1. CaGa2O4 (Pna21): a hybrid's calculation of manganese's light (HSE06 ΔSCF on r²SCAN+U's structure, scaled to measurement) luminescence energy of divalent manganese 2.23 eV